Computed values

- Pb2SeTe (P4/mmm): GW (G0W0 from r²SCAN) calculated E_gap 0.48 eV [experiment: PbSe0.5Te0.5 (alloy, Fm-3m): band gap = 0.3 eV (300 K, optical gap)]
- Rb2K2ZnBi2 (R-3m): PBE0 calculated E_gap 1.60 eV
- RuAu2O2F4 (C2/m): SOGGA calculated E_gap 0.00 eV
- AuAgCl5 (C2/m): HSE06 calculated E_gap 0.00 eV